{"compound": "Sc2Ge2Te5", "space_group": "P-3m1", "system": "neutral Sc vacancy, 36-atom cell", "method": "DFT (PBEsol)", "remark": "doubtful: the moment doesn't fit the electron count, so bands are partly filled on this k-mesh", "calculated width of the largest electronic gap close to EF [eV]": 0.537, "calculated energy separation between the highest filled and lowest empty states [eV]": 0.000}
{"compound": "SiC", "space_group": "P63/mmc", "system": "(10-10) face, 12.4 Å film", "method": "SCAN", "remark": "doubtful: it includes the strain energy of another functional's geometry", "E_surf [J/m^2]": 3.36, "expt.": "SiC (phase not stated): mean surface energy = 2.8 J/m² (ceramic)"}
{"compound": "CsRb3Au7Sn2", "space_group": "R3m", "method": "PET-OMat-S (machine-learned potential)", "S-wave velocity of the polycrystalline material [km s⁻¹]": 1.133, "elastic Debye temperature θD [K]": 119.5}
{"compound": "ZrTiSi4", "space_group": "F222", "system": "Hf_Zr defect, 25% Hf", "method": "LAK", "D(E) averaged from about 0.4 eV below to about 0.4 eV above EF [states/eV per atom]": 0.318}
{"compound": "Li3Al2GaO6", "space_group": "C2/m", "system": "Ga_Al (q = 0) defect, 48-atom cell, from the pure elements", "method": "DFT (r2SCAN)", "formation energy E_f [eV]": 3.21}
{"compound": "GeSi2N4", "space_group": "P21/m", "system": "(010) face, 7.4 Å film", "method": "DFT (PBE)", "ionization energy [eV]": 5.77}
{"compound": "In3Ga3P4As2", "space_group": "P3m1", "system": "Sb_As defect (next to 4 In), 1 in 6", "method": "DFT (PBE)", "substitutional energy [eV]": 0.69}
{"compound": "AlIn7Te2Se3S3", "space_group": "P3m1", "method": "PBE+D3(BJ)", "atomic volume [Å³ per atom]": 28.7}
{"compound": "GaS", "system": "two-dimensional (2D) nanosheet, under +1.2% of biaxial strain in its plane", "method": "DFT (LDA)", "electron affinity χ [eV]": 4.53}
{"compound": "Ta3Ge4Si2", "space_group": "C2", "system": "(001) face, 13.4 Å film", "method": "MS2", "remark": "doubtful: it includes the strain energy of another functional's geometry", "E_surf [J/m^2]": 2.34}
{"compound": "GaAl2PAs2", "space_group": "Pm", "system": "P_i (q = 0) defect, 24-atom cell", "method": "DFT (PBE)", "remark": "doubtful: the moment doesn't fit the electron count, so bands are partly filled on this k-mesh", "total spin magnetic moment of the cell [μ_B]": 0.773, "maximum site-projected spin moment [μ_B]": 0.120}
{"compound": "alpha-GeTe", "space_group": "R3m", "system": "(11-20) surface, 8.5 Å film", "method": "DFT (LDA)", "E_surf [J/m^2]": 0.40}
{"compound": "MgS", "space_group": "P3m1", "system": "S_Mg (q = 0) defect (site 7 of 8), 64-atom cell", "method": "DFT (r2SCAN)", "avg. 1NN radial relaxation around the defect (+ outward, − inward) [Å]": 0.096, "largest displacement of a host atom [Å]": 0.124}
{"compound": "Ge3Si3N8", "space_group": "R3", "system": "C_N defect (next to 1 Ge and 2 Si), 12.5% C", "method": "DFT (PBEsol)", "remark": "doubtful", "total spin magnetic moment of the cell [μ_B]": 0.200, "maximum site-projected spin moment [μ_B]": 0.072}
{"compound": "Hf6Co3NiSi6", "space_group": "Cm", "method": "DFT (r2SCAN)", "enthalpy of formation [eV atom⁻¹]": -0.84}
{"compound": "CaZnO2", "space_group": "R-3m", "system": "(11-20) face, 6.4 Å film", "method": "BLYP+D3", "electron affinity χ [eV]": 1.79}
{"compound": "LiSbS2", "space_group": "P21/m", "method": "PET-OMat-S (machine-learned potential)", "enthalpy of formation [eV atom⁻¹]": -0.66}
{"compound": "NbSn2", "space_group": "Fddd", "method": "PET-OMat-S (machine-learned potential)", "atomic volume [Å³ per atom]": 22.8, "expt.": "volume = 22.19 Å³/atom (diffraction)"}
{"compound": "Na2Li2TaNb3O12", "space_group": "R3", "method": "DFT (PBEsol)", "atomic volume [Å³ per atom]": 11.3}
{"compound": "Ba2SrZr2SnO9", "space_group": "Cmmm", "method": "DFT (r2SCAN)", "atomic volume [Å³ per atom]": 14.4}
{"compound": "Ti2PBr", "space_group": "P-6m2", "method": "DFT (PBE)", "compression modulus [GPa]": 82}
{"compound": "ZrO2", "space_group": "Pca21", "system": "(100) face, 13.3 Å film", "method": "DFT (PBE)", "electron affinity χ [eV]": 3.58, "expt.": "ZrO2 (phase not stated): electron affinity = 2.07 eV"}
{"compound": "Ta2PdS6", "space_group": "C2/m", "system": "two-dimensional (2D) nanosheet, 2 layers", "method": "rev-vdW-DF2", "cleavage energy [J/m^2]": 0.38}
{"compound": "Fe2CoNi", "space_group": "P4/mmm", "system": "(110) face, 8.1 Å film", "method": "PET-OMat-S (machine-learned potential)", "E_surf [J/m^2]": 2.00}
{"compound": "TiSn2Se6", "space_group": "C2/m", "system": "sheet, 1 layer", "method": "r2SCAN+rVV10", "D(E) averaged from about 0.2 eV below to about 0.2 eV above EF [states/eV per atom]": 0.163}
{"compound": "Hf2TiC3", "space_group": "P-3m1", "system": "Nb_Ti defect, 1 in 4", "method": "PET-OMat-S (machine-learned potential)", "substitutional energy [eV]": 0.14}
{"compound": "LaZn2InAs", "space_group": "P4/nmm", "system": "(100) surface, 9.4 Å film", "method": "DFT (PBE)", "D(E) averaged from about 0.2 eV below to about 0.2 eV above EF [states/eV per atom]": 0.590}
{"compound": "Bi2O2Se", "space_group": "I4/mmm", "system": "(100) face, 3.9 Å film", "method": "PET-OMAD-S (machine-learned potential)", "E_surf [J/m^2]": 0.43}
{"compound": "α-HAlO2", "method": "MACE-MPA-0 (machine-learned potential)", "atomic volume [Å³ per atom]": 7.6, "expt.": "volume = 7.37 Å³/atom (diffraction)"}
{"compound": "CsRbPdCl6", "space_group": "F-43m", "system": "V_Cl (q = 0) defect, 36-atom cell, from the pure elements", "method": "PET-OMat-S (machine-learned potential)", "formation energy E_f [eV]": 1.16}
{"compound": "WB4", "space_group": "Immm", "system": "V_B (q = 0) defect, 40-atom cell, W-rich", "method": "DFT (r2SCAN)", "formation energy E_f [eV]": 2.16}
{"compound": "GeS", "system": "two-dimensional (2D) nanosheet", "method": "DFT (PBEsol)", "electron affinity χ [eV]": 3.34}